formula  space group  case  theory  remark  result  experiment
10H-ZnS  -  uniaxial strain ε = -1% along [1-100]  PET-MAD-S 1.6 (machine-learned potential)  -  energy relative to the unstrained cell 0.584 meV/atom; uniaxial stress, positive in tension -0.944 GPa  -
VWN<sub>2</sub>  Pmm2  biaxial ε<sub>∥</sub> = +2.4%, (001) plane  WC  -  density of states within about 0.2 eV of the Fermi level 0.491 states/eV per atom  -
Bi2TiAlO6  R3  -  SevenNet-l3i5 (machine-learned potential)  -  bulk modulus 102 GPa  -
Li<sub>2</sub>TaNbO<sub>6</sub>  R-3  -  LAK  doubtful: it includes the strain energy of another functional's geometry  formation energy -2.88 eV per atom  -
CdZnO<sub>2</sub>  P3m1  biaxial ε<sub>∥</sub> = +0.75%, (10-10) plane  GGA-PBEsol  -  volume 14.0 Å³ per atom  -
In2AlP3  P3m1  on the lattice of In2AlAs3  GW (G0W0@PBE)  -  calculated smallest direct gap 1.056 eV  -
CaPdCoAs2  I-4m2  -  MACE-MPA-0 (machine-learned potential)  -  volume 18.0 Å³ per atom  -
MnSiCO  Cm  -  revTPSS  -  net magnetic moment 0.00 μB per atom  -
rock-salt InN  -  -  GGA-PBE  -  bulk modulus 159 GPa  bulk modulus 170 GPa
La<sub>7</sub>Ir<sub>3</sub>  P6<sub>3</sub>mc  -  GGA-PBE  -  volume 29.8 Å³ per atom  -
YGa<sub>2</sub>AlP<sub>4</sub>  Pm  -  MACE-MPA-0 (machine-learned potential)  without LO-TO splitting  highest zone-center phonon frequency 376 cm⁻¹  -
Ta<sub>2</sub>SbVO<sub>10</sub>  Pm  at a pressure of 20 GPa  DFT-LDA  -  lattice constant a 5.980 Å; lattice constant b 3.584 Å; lattice constant c 6.909 Å; density 7.815 g/cm³; mean distance to the nearest neighbour 1.855 Å; shortest distance from O to its first shell of neighbours 1.767 Å  -
MgSnO<sub>3</sub>  C2/m  -  optB88-vdW  doubtful: it includes the strain energy of another functional's geometry  formation energy -2.30 eV per atom  -
BiSbSe2Te  R3m  -  DFT-LDA  -  elastic constant C33 60.76 GPa; elastic constant C44 39.62 GPa; Poisson's ratio (Hill average) 0.247  -
rock-salt AlAs  Fm-3m  -  GGA-PBEsol  -  density of states within about 0.2 eV of the Fermi level 0.421 states/eV per atom; mean Fermi velocity 7.464 10⁵ m/s  -
HfTiSiGeO<sub>8</sub>  I-4m2  -  MACE-MPA-0 (machine-learned potential)  without LO-TO splitting  highest zone-center phonon frequency 984 cm⁻¹  -
ZrMoN<sub>2</sub>  P-6m2  at a pressure of 2.5 GPa  PW91  -  density of states within about 0.2 eV of the Fermi level 0.526 states/eV per atom; mean Fermi velocity 2.640 10⁵ m/s  -
TaWMo2As4  Pmm2  -  r²SCAN  -  density 10.78 g/cm³; mean distance to the nearest neighbour 2.560 Å; lattice constant a 3.358 Å; lattice constant b 6.735 Å; lattice constant c 5.834 Å; mean distance from the As site to its 6 nearest neighbours 2.570 Å  -
HgTe  P6<sub>3</sub>/mmc  -  MACE-MPA-0 (machine-learned potential)  -  formation energy 0.02 eV per atom  HgTe (F-43m): formation enthalpy -0.165 eV/atom (298 K)
TaGa<sub>3</sub>  I4/mmm  -  MS2  doubtful: it includes the strain energy of another functional's geometry  formation energy -0.26 eV per atom  -
CrMoN<sub>2</sub>  P-3m1  -  GGA-PBE  -  volume 9.2 Å³ per atom  -
HfSiO<sub>4</sub>  P2  -  SevenNet-l3i5+D3(BJ) (machine-learned potential)  -  formation energy -3.04 eV per atom  HfSiO4 (I41/amd): formation enthalpy -2050 kJ/mol (powder, 298 K, drop solution calorimetry)
Cd<sub>3</sub>HgS<sub>4</sub>  P3m1  -  r²SCAN  -  lowest optical phonon at the zone centre (negative if imaginary) 24.43 cm⁻¹  -
Fe2IrPt3Ni2  Pmmm  -  GGA-PBE  -  calculated band gap 0.00 eV  -
TaW<sub>2</sub>SnSe<sub>3</sub>S<sub>5</sub>  P3m1  -  GGA-PBE  -  density of states within about 0.4 eV of the Fermi level 0.323 states/eV per atom  -
HfSSe  -  isolated sheet  MS2  -  electron affinity 5.04 eV  -
MgPb  P4/mmm  biaxial ε<sub>∥</sub> = +2.4%, (001) plane  GGA-PBE  -  density of states within about 0.2 eV of the Fermi level 0.455 states/eV per atom; mean Fermi velocity 12.08 10⁵ m/s; mean in-plane stress, positive in tension -0.005 GPa  -
RuZrMo<sub>4</sub>N<sub>6</sub>  P3m1  uniaxial strain ε = +1% along [1-100]  GGA-PBEsol  -  calculated band gap 0.00 eV  -
Ag<sub>3</sub>AsO<sub>3</sub>  R3c  biaxial ε<sub>∥</sub> = -1%, (0001) plane  GGA-PBEsol  -  hole mass (harmonic mean over directions) 1.157 m_e; energy relative to the unstrained cell 1.025 meV/atom; mean in-plane stress, positive in tension -1.033 GPa  -
Ir3MnN  Pm-3m  -  MS2  not the ground state  density of states within about 0.2 eV of the Fermi level 0.825 states/eV per atom; spin polarisation near the Fermi level -5.42 %; largest spin moment on one atom 4.156 μB  -
LiScCoH<sub>5</sub>  P4/nmm  biaxial ε<sub>∥</sub> = +1.5%, (001) plane  PET-OMat-S (machine-learned potential)  -  energy relative to the unstrained cell 1.595 meV/atom; mean in-plane stress, positive in tension 1.974 GPa  -
Ni4B3  Pnma  -1% biaxial strain in the (001) plane  GGA-PBEsol  -  volume 8.1 Å³ per atom  unstrained Ni4B3 (Pnma): volume 8.36 Å³/atom (diffraction)